Calculations on Cu4InGa3O8 [P-3m1] (+3% biaxial strain in the (0001) plane) with GGA-PBE yield a volume of 12.7 Å³/atom.

Calculations on Sn2BiTaO6 [R-3] (on the lattice of Pb2BiTaO6) with LAK yield an electron effective mass of 1.08 m_e.

With r²SCAN, we obtain for PbS2 [I4/mcm] a volume of 23.8 Å³/atom.

With GGA-PBEsol, we obtain for MgZnSnO4 [Imma] (at 6 GPa) an electron effective mass of 0.29 m_e.

With WC, we obtain for AgAl5Se8 [F-43m] (-4.5% biaxial strain in the (001) plane) an electron effective mass of 0.15 m_e.

Calculations on SiPb [I-4m2] with GGA-PBEsol yield a density of states within about 0.2 eV of the Fermi level of 0.494 states/eV per atom.

Calculations on NbW3S7Se [P3m1] with GFN1-xTB (tight binding) yield an elastic constant C33 of 87.10 GPa, an elastic constant C44 of 6.27 GPa and a Poisson's ratio (Hill average) of 0.298.

Calculations on Al2GaP2As [P3m1] (+1% uniaxial strain along [11-20]) with GFN1-xTB (tight binding) yield an energy relative to the unstrained cell of 0.626 meV/atom and a uniaxial stress, positive in tension of 0.905 GPa.

With r²SCAN, we obtain for GaAl4P4As [R3m] (at 2 GPa) a static dielectric constant of 9.9.

With GGA-PBE, we obtain for MoNbN2 [P4/mmm] (on the lattice of HfNbN2) a magnetic moment of 0.00 μB/atom.

Calculations on Mn2BO4 [P21/c] with PBE+U yield a formation energy of -2.36 eV/atom.

With GGA-PBEsol, we obtain for Si8C3Ge5 [Cm] (-1.2% biaxial strain in the (001) plane) a longest distance from C to its first shell of neighbours of 2.032 Å and a strain normal to the (001) plane of 1.660 %.

Calculations on SnGeSTe [Cm] (-3% uniaxial strain along [010], other dimensions held) with WC yield a calculated band gap of 0.25 eV.

Calculations on CrMoN2 [P-3m1] (+1.5% uniaxial strain along [1-100]) with GGA-PBE yield a density of states within about 0.2 eV of the Fermi level of 0.665 states/eV per atom and a mean Fermi velocity of 4.414 10⁵ m/s.

Calculations on cubic perovskite BaNbO3 with GGA-PBE yield a formation energy of -2.84 eV/atom.

Calculations on Sr2NiB2O6 [P2_1/c] with PBE+U yield a magnetic moment of 0.18 μB/atom.

Calculations on Ga3PSb2 [P3m1] with GGA-PBEsol yield a lattice constant a of 4.168 Å, a lattice constant c of 10.23 Å, a density of 5.220 g/cm³, a mean distance to the nearest neighbour of 2.497 Å, a shortest distance from Sb to its first shell of neighbours of 2.591 Å and a longest distance from Sb to its first shell of neighbours of 2.651 Å.

Calculations on Co4HfZrSi4 [C2/m] with WC yield a calculated band gap of 0.00 eV.

Calculations on Ti2RuIrO8 [Cmm2] (-2% uniaxial strain along [010]) with GGA-PBE yield a volume of 10.7 Å³/atom.

With GFN1-xTB (tight binding), we obtain for β-Si3N4 [P63/m] (-1% biaxial strain in the (10-10) plane) a calculated smallest direct gap of 5.158 eV. As measured, unstrained Si3N4 (Fd-3m) has a band gap of 5.05 eV.

With SevenNet-0 (machine-learned potential), we obtain for Ca3Ag3SbPAs [P-6] (-0.5% biaxial strain in the (0001) plane) an energy relative to the unstrained cell of 0.261 meV/atom and a mean in-plane stress, positive in tension of -0.374 GPa.

Calculations on LaPd2As2 [P4/mmm] with GGA-PBE yield a density of states within about 0.2 eV of the Fermi level of 0.385 states/eV per atom.

Calculations on Hf3Zr4N7 [C2/m] (+3% biaxial strain in the (100) plane) with GGA-PBE yield a density of states within about 0.4 eV of the Fermi level of 0.337 states/eV per atom, an energy relative to the unstrained cell of 29.04 meV/atom and a mean in-plane stress, positive in tension of 12.91 GPa.

Calculations on ScGa2AlO6 [Cm] (+4.5% biaxial strain in the (001) plane, other dimensions held) with DFT-LDA yield a mean distance to the nearest neighbour of 1.888 Å, a shortest distance from Al to its first shell of neighbours of 1.933 Å and a longest distance from Al to its first shell of neighbours of 2.110 Å.

With r2SCAN+rVV10, we obtain for Pd2Ni2SiGe3 [Pm] (-1% biaxial strain in the (001) plane) a calculated band gap of 0.00 eV.

With GGA-PBEsol, we obtain for MnNi2Sb [P4/mmm] (P4/mmm order with 67% unlike pairs) a density of states within about 0.4 eV of the Fermi level of 0.763 states/eV per atom, a spin polarisation near the Fermi level of -15.99 % and a largest spin moment on one atom of 2.601 μB.

Calculations on KBa4Bi3O [I4/mcm] with GGA-PBE yield a calculated band gap of 0.77 eV.

With GGA-PBEsol, we obtain for AuCuIn [F-43m] a volume of 19.6 Å³/atom.

With GGA-PBEsol, we obtain for LiGaS2 [P3m1] a bulk modulus of 43 GPa.

Calculations on antifluorite Na2O (+1.2% uniaxial strain along [111]) with GGA-PBE yield a lattice constant a of 5.604 Å, a density of 2.339 g/cm³, a mean distance to the nearest neighbour of 2.419 Å, a shortest distance from Na to its first shell of neighbours of 2.419 Å, a longest distance from Na to its first shell of neighbours of 2.450 Å and a mean transverse strain of -0.324 %. Experimentally, unstrained Na2O (Fm-3m) has a density of 2.39 g/cm³ (298 K). Experimentally, unstrained Na2O (fluorite, Fm-3m) has a = 5.55 Å (X-ray diffraction).

With GGA-PBEsol, we obtain for NbMo5N6 [C2/m] a volume of 9.9 Å³/atom.

With MACE-MPA-0 (machine-learned potential), we obtain for CuHgO2 [P3m1] (remark: without LO-TO splitting) a highest zone-center phonon of 470 cm-1.